Calculated properties

According to DFT-PBEsol, SnAg2Cd in Fm-3m (remark: without LO-TO splitting) has an ω_max(Γ) of 107 1/cm.
Experimentally, ZrHfSi2O8 (alloy, I41/amd) has a highest zone-centre phonon of 1014 cm⁻¹ (Raman spectroscopy). At the DFT-PBE level, ZrHfSi2O8 in I-4 (remark: without LO-TO splitting) shows an ω_max(Γ) of 857 1/cm.
In the lab, BiSbO4 (C2/c) at ambient pressure shows a highest zone-centre phonon of 783 cm⁻¹ (powder, Raman). According to DFT-PBE, BiSbO4 in Cmmm (at p = 8 GPa) (remark: without LO-TO splitting) has an ω_max(Γ) of 705 1/cm.
At the DFT-PBEsol level, CdNaP in P63mc (remark: without LO-TO splitting) shows an ω_max(Γ) of 278 1/cm.
At the PET-OMat-S (machine-learned potential) level, AgNaO2 in C2/m (+1.5% [010]/[100] shear strain) (remark: without LO-TO splitting) shows an ω_max(Γ) of 554 1/cm.
Measurements on unstrained IrO2 (rutile, P42/mnm) find a highest zone-centre phonon of 752 cm⁻¹ (A1g, highest of Raman-active modes only, Raman scattering). According to PET-OMAD-S (machine-learned potential), IrO2 in P42/mnm (uniaxial strain ε = +2% along [001]) (remark: without LO-TO splitting) has an ω_max(Γ) of 769 1/cm.
According to optB86b-vdW, a 2D slab of TaTe2 (remark: without LO-TO splitting) has an ω_max(Γ) of 221 1/cm.
According to DFT-PBE, Ru4NbTaTi2 in Pmmm (remark: without LO-TO splitting) has an ω_max(Γ) of 287 1/cm.
At the PBE+D3(BJ) level, ZnMgCl4 in C2/m (under biaxial strain of -0.8% in the (100) plane) (remark: without LO-TO splitting) shows an ω_max(Γ) of 331 1/cm.
According to DFT (LDA), Ga2AsSb in P3m1 (remark: without LO-TO splitting) has an ω_max(Γ) of 257 1/cm.
According to SevenNet-0 (machine-learned potential), Ni4CoSi10 in R-3m (remark: without LO-TO splitting) has an ω_max(Γ) of 353 1/cm.
At the MACE-MPA-0 (machine-learned potential) level, MnAlSr2O5F in Pmmm (remark: not the ground state; without LO-TO splitting) shows an ω_max(Γ) of 546 1/cm.